BaIrSb2 [Cmcm, no. 63], neutral vacancy on the Ba sublattice | r²SCAN | vacancy-induced change in total magnetic moment 0.00 μ_B
RbCaVO4 [P2_1/m, no. 11] | r²SCAN | formation energy from the elements -2.82 eV atom⁻¹
boron monoselenide [Cmc2_1, no. 36] | r2SCAN+rVV10 | average volume per atom 16.6 A^3/atom
CrZn12 [Im-3, no. 204], non-spin-polarized | r²SCAN | crystal density 7.33 g/cm³ | cohesive energy (E_coh) 1.47 eV atom⁻¹ | N(E_F) 0.331 per eV per atom
CsSc6Te8 [Pmma] | r²SCAN | modulus of rigidity (G) 16 GPa | elastic modulus 42 GPa
alpha-Fe2O3 [R-3c], (01-12) surface | r²SCAN | ionization potential 5.74 eV; vs experimental value: Fe2O3 (hematite (alpha, corundum type), R-3c): ionisation energy 6.6 eV (film, photoelectron spectroscopy)
SrMg2Se3 [P-3m1] | DD-RSH-CAM with spin-orbit coupling | calculated difference between the lowest direct and fundamental band gaps (E_dir − E_g) in DD-RSH-CAM 0.13 eV
Na8GdGa6Ge5O24(CH4)(BH4) [P2, no. 3] | r²SCAN | formation energy from the elements -1.71 eV atom⁻¹